According to DFT (LDA), Fe<sub>3</sub>SnS<sub>2</sub> (space group P6<sub>3</sub>/mmc, No. 194) has a volume of 16.1 Å³ per atom.

According to SevenNet-0 (machine-learned potential), SrCaPt<sub>2</sub>O<sub>6</sub> (space group C2/m, No. 12) has a lowest optical phonon at the zone centre (negative if imaginary) of 47.25 cm⁻¹.

At the DFT-r2SCAN level, Zn<sub>3</sub>SnCd<sub>6</sub>S<sub>2</sub>Te<sub>8</sub> (space group P1, No. 1) shows a formation energy of -0.52 eV per atom.

According to PBEsol+DMFT, ZrPdNiAl (space group P-6m2) has a calculated band gap of 0.00 eV.

According to DFT-PBEsol, PdCo<sub>2</sub>RhO<sub>6</sub> (space group R3, No. 146) (R3 configuration, 75% heteroatomic pairs) has a calculated band gap of 0.00 eV.

At the DFT-HSE06 level, Cu<sub>2</sub>GeTe<sub>3</sub> (copper germanium telluride) (space group Cm, No. 8) shows a calculated band gap of 0.00 eV.

According to DFT-r2SCAN, CoPt<sub>3</sub> (space group Pm-3m, No. 221) (remark: doubtful: the run may have ended in a false, metastable or unconverged electronic or spin state) has a lattice constant a of 3.863 Å, a density of 18.55 g/cm³, a mean distance to the nearest neighbour of 2.732 Å, a shortest distance from Co to its first shell of neighbours of 2.732 Å and a longest distance from Co to its first shell of neighbours of 2.732 Å. In the lab, it shows a = 3.831 Å (ordered Cu3Au type).

At the rev-vdW-DF2 level, N (nitrogen) (space group R-3c, No. 167) (under +2.4% shear between [1-100] and [11-20]) shows a mean distance to the nearest neighbour of 1.111 Å, a shortest distance from N to its first shell of neighbours of 1.111 Å and a longest distance from N to its first shell of neighbours of 1.111 Å.

According to DFT-r2SCAN, BaZrN<sub>2</sub> (space group R-3m, No. 166) has a bulk modulus of 148 GPa.

According to rev-vdW-DF2, Sn<sub>3</sub>Ge<sub>7</sub>Pb<sub>2</sub> (space group Cm, No. 8) has a calculated band gap of 0.00 eV.

According to DFT-r2SCAN, Nb<sub>3</sub>W<sub>6</sub>Ta<sub>2</sub>Mo (space group Immm, No. 71) has a volume of 16.6 Å³ per atom.

According to r2SCAN+rVV10, C5H4N2O3S2 (space group P-1) (at 4 GPa) has a volume of 9.4 Å³ per atom. Experimentally, C5H4N2O3S2 (P-1) at ambient pressure has a volume of 11.38 Å³/atom (293 K, diffraction).

According to DFT-r2SCAN, CrGeO<sub>4</sub> (space group P-42<sub>1</sub>m, No. 113) (in the MoGeO<sub>4</sub> lattice) has a mean distance to the nearest neighbour of 1.947 Å and a mean distance from the Cr site to its 6 nearest neighbours of 1.972 Å.

At the DFT-HSE06 level, Sc<sub>4</sub>Ir<sub>3</sub> (space group R-3m, No. 166) (uniaxial strain ε = -1% along [11-20]) shows a density of states within about 0.2 eV of the Fermi level of 0.534 states/eV per atom, an energy relative to the unstrained cell of 0.676 meV/atom and a uniaxial stress, positive in tension of -1.229 GPa.

At the DFT (LDA) level, Cd6SSeTe4 (space group Cm) (remark: doubtful: it includes the strain energy of another functional's geometry) shows a formation energy of -0.32 eV per atom.

At the DFT-HSE06 level, TiNbGaC (space group P-6m2) shows a lowest optical phonon at the zone centre (negative if imaginary) of 90.64 cm⁻¹.

At the DFT-HSE06 level, TiCo2Sn (space group P4/mmm) (+0.5% biaxial strain in the (001) plane) (remark: doubtful) shows a density of states within about 0.2 eV of the Fermi level of 0.146 states/eV per atom, a spin polarisation near the Fermi level of 59.23 % and a largest spin moment on one atom of 1.547 μB. Experiment gives unstrained TiCo2Sn (Fm-3m) an ordered moment of 1.03 μB (for Co, Moment per Co).

At the DFT (LDA) level, ScNi (space group Pm-3m) shows a density of states within about 0.2 eV of the Fermi level of 0.684 states/eV per atom and a mean Fermi velocity of 5.758 10⁵ m/s.

At the HSE06+D3(BJ) level, YInCl<sub>6</sub> (space group C2/m, No. 12) shows a median energy of the optical transitions of 10.16 eV.

At the SCAN level, K<sub>2</sub>O (potassium oxide) (space group R-3m, No. 166) shows a calculated band gap of 1.80 eV.

At the PET-OMat-S (machine-learned potential) level, YTi<sub>2</sub>N<sub>3</sub> (space group I4/mmm, No. 139) (+1% isotropic strain within the (001) plane) shows a volume of 11.5 Å³ per atom.

According to DFT-PBEsol, tetragonal Zn2SmGe2 (space group #139) (on the lattice of SmAg2Ge2) has a mean distance to the nearest neighbour of 2.703 Å and a mean distance from the Zn site to its 4 nearest neighbours of 2.577 Å.

According to MACE-MPA-0 (machine-learned potential), YO<sub>2</sub> (space group Fm-3m, No. 225) has a volume of 13.8 Å³ per atom. In experiments on YO2 (P21/c), the volume is 17.16 Å³/atom (diffraction).

According to DFT-HSE06, MgY<sub>2</sub>SiO<sub>6</sub> (space group R-3, No. 148) (remark: doubtful) has a hole mass (harmonic mean over directions) of 1.868 m_e.